In the lab, ZnF2 (P42/mnm) shows a volume of 11.56 Å³/atom (diffraction). According to PBE, rutile ZnF2 (space group P42/mnm) has a cell volume per atom of 12.2 Å³/atom. Experimentally, Sr2CuWO6 (I4/m) has an ordered moment of 0.57 μB (for Cu, at 3 K, by neutron diffraction, on a powder). At the PBEsol level, Sr2CuWO6 (space group Fm-3m) shows a N(E) within ~0.2 eV of E_F of 0.194 states/eV per atom, a spin polarization around the Fermi energy of -91.15 % and a maximum local spin moment of 0.640 Bohr magnetons. According to PBE, Nb2MnSi6 (space group C222) has an a-axis lattice constant of 4.632 Å, a b-axis lattice constant of 8.219 Å, a c of 6.537 Å, a mass per unit volume of 5.462 g/cc, a mean nearest-neighbor separation of 2.523 Å and a distance from niobium to the closest atom in its first coordination shell of 2.559 Å. Experimentally, TiO2 (I41/amd) has a volume of 11.36 Å³/atom (diffraction). At the r2SCAN level, anatase TiO2 (space group I41/amd, no. 141) shows a cell volume per atom of 11.4 Å³/atom. According to WC, NaLaZr2O6 (space group Pmma, no. 51) (ordered Pmma structure with 33% unlike-atom pairs) (remark: doubtful: it includes the strain energy of another functional's geometry) has an energy per atom referenced to the Imm2 atomic arrangement of -34.26 meV atom⁻¹. According to PBEsol, TaNbSb2 (space group P1) (P1 order) has a calculated band gap E_g of 0.00 eV. At the PET-OMAD-S (machine-learned potential) level, Co2ScSi2 (space group I4/mmm) shows a cell volume per atom of 13.2 Å³/atom. Experimentally, CoSi2 (C1, Fm-3m) has a density of 4.98 g/cm³. At the PBEsol level, CoSi2 (space group P6/mmm, no. 191) shows a mass per unit volume of 5.253 g/cc, a mean nearest-neighbor separation of 2.411 Å, an a-axis lattice constant of 4.123 Å, a c of 2.471 Å and a shortest Co–X distance (X any atom) of 2.471 Å. At the PET-MAD-S 1.6 (machine-learned potential) level, ordered Sn0.25Si0.75O2 (space group Cmmm, no. 65) (+2.4% axial strain in the [100] direction) shows an energy relative to the unstrained structure of 7.146 meV atom⁻¹ and a tension-positive uniaxial stress of 10.53 GPa. According to PBEsol, TaW2O8 (space group Amm2) (+1.6% uniaxial strain along [010]) (remark: doubtful) has a distance from oxygen to the closest atom in its first coordination shell of 1.888 Å. As measured, BiI (C2/m) has a band gap of 0.17 eV (roughly, a direct gap, at 80 K, by angle-resolved photoemission, on a single crystal). At the optB88-vdW level, α-BiI (space group C2/m, no. 12) shows a calculated band gap E_g of 0.69 eV. As measured, unstrained Ag2O (Pn-3m) has a volume of 17.50 Å³/atom (diffraction). At the r2SCAN level, hexagonal Ag2O (space group P-3m1, no. 164) (biaxially strained by +3% in the (0001) plane) shows a cell volume per atom of 14.5 Å³/atom. When CuCrS2 (R3m) is measured, the volume is 16.35 Å³/atom (300 K, diffraction). According to MACE-MPA-0 (machine-learned potential), CuCrS2 (space group R-3m, no. 166) has a cell volume per atom of 18.6 Å³/atom. In experiments on unstrained ZnS (4H, P63mc), a = 3.814, c = 12.46 Å. In experiments on unstrained ZnS (phase not stated), the density is 3980 kg/m³ (298 K). At the PBE level, 4H-ZnS (space group P63mc) (+3.6% biaxial strain in the (0001) plane) shows an a-axis lattice constant of 3.987 Å, a c of 12.34 Å, a mass per unit volume of 3.809 g/cc, a mean nearest-neighbor separation of 2.366 Å, a distance from zinc to the closest atom in its first coordination shell of 2.364 Å and a distance from Zn to its farthest first-shell neighbor of 2.413 Å. According to PBE, Fe3InO6 (space group R3, no. 146) (remark: doubtful) has a CBM effective mass of 3.72 m_0. At the PBEsol level, B2 IrAl (space group Pm-3m, no. 221) (remark: doubtful: the smearing may have much effect on the result) shows a Hill-averaged shear modulus G_H of 98.78 GPa, an E_Hill of 261.5 GPa, an elastic stiffness c11 of 327.1 GPa, an elastic stiffness c12 of 207.4 GPa, a Hill-averaged Poisson ratio of 0.324 and a longitudinal sound speed in the polycrystalline material of 5.276 km/s.